DFT results

Ti₂VSi₃ (space group No. 38) by HISS -> calculated bandgap 0.00 eV
Ti₅Te₄ (space group No. 87) by DFT (PBEsol) -> atomic volume 20.7 Å3/atom [experimental value: volume 21.65 Å³/atom (diffraction)]
Na₃CrO₄ (space group No. 121), (100) surface, 7.5 Å film by DFT (PBEsol) -> density of states within about 0.2 eV of the Fermi energy 0.513 states/eV per atom, spin polarisation in the vicinity of the Fermi level 90.62 %, largest single-site spin moment (m_max) 1.328 μB
Li₂BaMnV₂O₈ (space group No. 147), neutral Li interstitial, 42-atom cell by DD-r2SCANH -> calculated widest band gap in the vicinity of the Fermi level 3.165 eV, calculated energy separation between the highest filled and lowest empty states 3.165 eV, total spin magnetic moment of the cell 16 μB, largest single-site spin moment (m_max) 4.435 μB
ordered W₀.₇₅Mo₀.₂₅SSe₀.₅Te₀.₅ (space group No. 156), neutral vacant Mo site, 48-atom cell, from the pure elements by r2SCAN+D3(BJ) -> energy of formation 6.57 eV
La₂Pd₄Zn₃In (space group No. 115), neutral vacant La site, 30-atom cell by DFT (r2SCAN) -> density of states within about 0.4 eV of the Fermi energy 0.529 states/eV per atom
MgY2Ga2 (space group P4/mbm) by r2SCAN+rVV10 (remark: doubtful: it includes the strain energy of another functional's geometry) -> formation energy -0.66 eV/atom
Ti₄NiGaN₂ (space group No. 187), (112̄0) surface, 4.4 Å film by DFT (r2SCAN) -> E_vac − E_F 3.56 eV
Zr₅GaSn₂ (space group No. 15), neutral vacant Zr site (6-fold site), 32-atom cell, from the pure elements by DFT (PBEsol) -> energy of formation 2.40 eV
BaAu₃In₃ (space group No. 59) by HISS -> calculated bandgap 0.00 eV
CaLaPd5P2 (space group P4/mmm), Zr substituting for La, 1 in 4 by HISS -> density of states within about 0.4 eV of the Fermi energy 0.174 states/eV per atom
ordered Na₀.₅Li₀.₅In₀.₅Ga₀.₅S₂ (space group No. 5) by DFT (r2SCAN) -> atomic volume 23.3 Å3/atom